First-principles data

| Formula | Space group | System | Method | Remark | Result | observed |
|---|---|---|---|---|---|---|
| CeCu2Si2 | I4/mmm | - | r²SCANh | - | spin moment of Ce 0.95 μB | ordered moment 0.1 μB (ThCr2Si2 type, for Ce, incommensurate spin-density-wave order, neutron diffraction) |
| rock-salt RbF | Fm-3m, no. 225 | geometry: r2SCAN | HSE06 with spin-orbit coupling | - | computed band gap 7.6 eV | band gap 10.3 eV (rock salt, mostly low-temperature values) |
| MnPS3 | C2/m, no. 12 | after r2SCAN+rVV10 structural relaxation | LC-ωPBE | - | computed band gap 8.0 eV | band gap 3.0 eV |
| chalcopyrite AgFeSe2 | I-42d, no. 122 | - | revTPSS | - | lattice constant a 5.897 Å; lattice constant c 10.794 Å | - |
| dolerophanite (Cu2O(SO4)) | - | - | vdW-DF2 | - | formation energy -1.0 eV per atom | formation enthalpy -927.6 kJ/mol (298 K) |
| filled skutterudite CeFe4P12 | Im-3, no. 204 | - | BEEF-vdW | - | formation energy -0.6 eV per atom | - |
| C15 ScNi2 | - | - | DFT (PBEsol) | - | formation energy -0.5 eV per atom | formation enthalpy -129 kJ/mol (powder, direct synthesis calorimetry) |
| LaCoGe3 | I4mm, no. 107 | - | optB86b-vdW | - | formation energy -0.6 eV per atom | - |
| cubic PbF2 | - | - | vdW-DF-cx | - | formation energy -2.4 eV per atom | formation enthalpy -676.13 kJ/mol (beta) |
| Li3Al2 | R-3m, no. 166 | - | r²SCANh | - | lattice constant a 4.439 Å; lattice constant c 14.207 Å | a = 4.508, c = 14.259 Å |
| Ag3CuS2 | I41/amd | on the r2SCAN structure | DD-RSH-CAM with spin-orbit coupling | - | computed band gap 1.0 eV | band gap 1.05 eV (room-temperature tetragonal, powder, 300 K, diffuse reflectance) |
| TbMnO3 | Pnma, no. 62 | - | vdW-DF3-opt2 | 4f levels left out | computed band gap 0.5 eV | smallest direct gap 1.7 eV (single crystal, 295 K, ellipsometry) |
| Pd(IO3)2 | Pbca | - | B3LYP | - | computed band gap 3.4 eV | - |
| body-centered cubic V | - | - | PBE+D3 | - | longitudinal speed of sound 6.17 km/s; transverse speed of sound 2.42 km/s; Debye temperature 340 K | longitudinal speed of sound 6.02 km/s, transverse speed of sound 2.78 km/s (polycrystal, 293 K), Debye temperature 399 K |
| wurtzite CdSe | P63mc | - | RPBE | the highest polar mode's | TO phonon at Γ 146 cm⁻¹ | zone-centre TO phonon 166 cm⁻¹ (wurtzite, single crystal, A1) |
| chalcopyrite ZnGeAs2 | - | - | r2SCAN meta-GGA | - | volume 23 Å³ per atom | volume 22.40 Å³/atom (diffraction) |
| Al2W3O12 | Pbcn, no. 60 | - | HSEsol | without LO-TO splitting | highest zone-center phonon frequency 1092 cm⁻¹ | - |
| CeRhIn5 | P4/mmm, no. 123 | - | DFT (PBE) | - | net magnetic moment 0.1 μB per atom | - |
| orthorhombic ZnGeN2 | Pna21, no. 33 | - | PBE0 | - | computed least direct gap 3.98 eV | band gap 3.3 eV (orthorhombic) |
| AlB2-type TaB2 | P6/mmm | - | HSE06 hybrid DFT | - | lattice constant a 3.076 Å; lattice constant c 3.310 Å | a = 3.098, c = 3.227 Å |
| SrO2 | I4/mmm, no. 139 | - | revPBE+D3 | - | formation energy -1.9 eV per atom | formation enthalpy -153.6 kcal/mol (298 K) |
| zinc-blende BP | - | - | optB86b-vdW | without LO-TO splitting | highest zone-center phonon frequency 801 cm⁻¹ | highest zone-centre phonon 794 cm⁻¹ (zinc blende, 300 K, Raman scattering) |
| YCu2 | Imma, no. 74 | - | rVV10 | - | isotropic shear modulus 21.6 GPa; isotropic Young's modulus 59.5 GPa; isotropic Poisson's ratio 0.377; elastic constant C11 128 GPa; elastic constant C12 58.3 GPa; elastic constant C13 88.2 GPa | - |
| FeOCl | Pmmn, no. 59 | - | DFT-LDA | - | isotropic shear modulus 34.5 GPa; isotropic Young's modulus 87.0 GPa; isotropic Poisson's ratio 0.261; elastic constant C11 199 GPa; elastic constant C12 59.0 GPa; elastic constant C13 26.3 GPa | - |